formula & symmetry & case & functional & computed width of the largest electronic gap close to E$_F$ [eV] & computed highest occupied to lowest unoccupied eigenvalue gap [eV] & observed \\
\hline
InGa$_3$GeO$_8$ & P1, triclinic & neutral O$_\text{i}$, 26-atom cell & LDA & 1.432 & 1.432 & - \\
KNaSb$_2$O$_6$ & R3, rhombohedral & - & HSE06@PBE & 4.204 & 4.204 & - \\
BaB6 & Pm-3m & Sr substituting for Ba, 1 in 4 & HSE & 0.287 & 0.287 & - \\
schafarzikite-type zinc antimonite & - & - & PBE0@PBE & 4.256 & 4.256 & - \\
rock-salt RbF & Fm-3m & - & r2SCAN0 & 8.564 & 8.564 & band gap = 10.4 eV \\
sulfur & P3$_2$21, trigonal & - & WC & 2.468 & 2.468 & S (Fddd): band gap = 2.65 eV (298 K) \\
Pb$_3$ZrTi$_2$O$_9$ & Pm, monoclinic & Sb$_\text{Pb}$ (4-fold site), 1 in 6 & GGA-PBE & 2.121 & 0.000 & - \\
β-potassium carbonate & - & - & LDA & 3.713 & 3.713 & - \\
6H-silicon carbide & - & Ga$_\text{Si}$ (site 1 of 3), 1 in 24 & LDA & 1.714 & 0.000 & undoped SiC (6H, P63mc): band gap = 3.03 eV \\
CdZrN$_2$ & R$\bar{3}$m, rhombohedral & C$_\text{N}$, 1 in 14 & GGA-PBEsol & 1.525 & 0.000 & - \\
Al$_2$TeSe & - & two-dimensional crystal & GGA-PBEsol & 1.479 & 1.479 & - \\
In2S3 & R-3c & - & r²SCAN & 1.292 & 1.292 & In2S3 (beta, tetragonal, I41/amd): band gap = 2.0 eV (single crystal, optical absorption) \\